Calculated properties

DFT-HSE06 predicts that an orthorhombic cesium lead bromide(010) slab (6.8 Å film) has an ionization potential (IP) of 6.5 eV. In the lab, CsPbBr3 (orthorhombic perovskite, Pnma) shows an ionisation energy of 6.53 eV (film, UPS with fitted band onset).
HSE06@PBE gives an ultrathin sheet of boron nitride [P-6m2, No. 187] (1 layer) an ionization potential (IP) of 6.6 eV.